DFT results

trigonal BaBiSbO6 in P312
functional: r2SCAN
mean electron mass: 0.51 electron masses

rhombohedral LiAg2BiCl6 in R3
functional: WC
remark: doubtful
hole mass (harmonic mean over directions): 1.999 m_e

trigonal W2TiMoS8 in P3m1, -1.6% biaxial strain in the (0001) plane
functional: rev-vdW-DF2
volume: 17.8 Å³ per atom

cubic Ti6IrBi in Pm-3, at 6 GPa
functional: PBEsol
volume: 15.9 Å³ per atom

trigonal Hf4NbS8Te2 in P3m1
functional: PBEsol+DMFT
largest lasting moment of a d shell in the paramagnet: 0.294 μB
largest instantaneous moment of a d shell: 1.753 μB
mass enhancement of the quasiparticles: 1.153

cubic InBi (indium bismuthide) in Fm-3m
functional: r²SCAN+rVV10
volume: 30.2 Å³ per atom
measured: InBi (P4/nmm): volume 29.88 Å³/atom (diffraction)

monoclinic PbSn5Te6 in C2/m
functional: r²SCAN+rVV10
remark: doubtful: it includes the strain energy of another functional's geometry
energy of formation: -0.32 eV per atom

cubic Mn6Ga2C in Fm-3m
functional: PET-OMat-S (machine-learned potential)
volume: 11.4 Å³ per atom

CdMg4S2Se3 in Imm2
functional: PBEsol
volume: 25.1 Å³ per atom

rhombohedral Y4CuZnGa2 in R-3m
functional: PBEsol
density of states within about 0.2 eV of the Fermi level: 0.815 states/eV per atom

trigonal Ni2CuAl3 in P3m1
functional: PBEsol
remark: without LO-TO splitting
top optical phonon: 365 cm⁻¹

monoclinic SrTiN2O8 in C2/c, -3.6% biaxial strain in the (100) plane
functional: r2SCAN
calculated smallest direct gap: 2.570 eV

α-yttrium dicarbide, +1% uniaxial strain along [110]
functional: PBEsol
density of states within about 0.2 eV of the Fermi level: 0.248 states/eV per atom
mean Fermi velocity: 9.481 10⁵ m/s
energy relative to the unstrained cell: 0.532 meV/atom
uniaxial stress, positive in tension: 2.133 GPa

orthorhombic LaCuAg3Si2 in Amm2, +3% biaxial strain in the (001) plane, other dimensions held
functional: r2SCAN
mean distance to the nearest neighbour: 2.633 Å
shortest distance from Ag to its first shell of neighbours: 2.572 Å
longest distance from Ag to its first shell of neighbours: 3.102 Å

tetragonal MgCdSc3Ag in I4/mmm, +1% biaxial strain in the (110) plane
functional: r2SCAN
density of states within about 0.4 eV of the Fermi level: 0.876 states/eV per atom
energy relative to the unstrained cell: 1.392 meV/atom
mean in-plane stress, positive in tension: 1.000 GPa

rhombohedral Al7PAs2Sb4 in R3m
functional: PET-MAD-S 1.6 (machine-learned potential)
volume: 26.2 Å³ per atom

PbGe2Si5 in Pmm2, at 6 GPa
functional: HSE06
calculated smallest direct gap: 0.588 eV

1T-titanium disulfide in P-3m1, -2% uniaxial strain along [0001]
functional: GFN1-xTB (tight binding)
remark: doubtful: it relaxed to a cell whose proportions differ from the given one's by over 8%
volume: 17.1 Å³ per atom
measured: unstrained TiS2 (P-3m1): volume 18.96 Å³/atom (diffraction)

Nb3TeI7 in P3m1
functional: RS-DDH
calculated smallest direct gap: 1.058 eV

triclinic C30H36Br2N2O4 in P-1, at 1.5 GPa
functional: r²SCAN+D3(BJ)
remark: doubtful: two programs disagree under rVV10
mean electron mass: 3.09 electron masses

VNO2F6 in C2/m
functional: SevenNet-l3i5+D3(BJ) (machine-learned potential)
remark: doubtful: it relaxed to a cell whose proportions differ from the given one's by over 8%
bulk modulus: 12 GPa

orthorhombic LiSb3O4Br2 in Amm2, +1% biaxial strain in the (100) plane
functional: DD-RSH-CAM
calculated band gap: 3.00 eV

trigonal Eu2O2Se in P-3m1, +4.5% uniaxial strain along [11-20]
functional: PBEsol+SOC
density of states within about 0.2 eV of the Fermi level: 1.827 states/eV per atom
largest spin moment on one atom: 6.069 μB
largest orbital moment on one atom, in size: 0.939 μB

tetragonal Hf8Ru3Au in P4/mmm
functional: HSE06
density of states within about 0.4 eV of the Fermi level: 0.606 states/eV per atom
shear modulus (Hill average): 84.60 GPa
Young's modulus (Hill average): 214.0 GPa
elastic constant C11: 306.0 GPa
elastic constant C13: 99.29 GPa
elastic constant C33: 235.3 GPa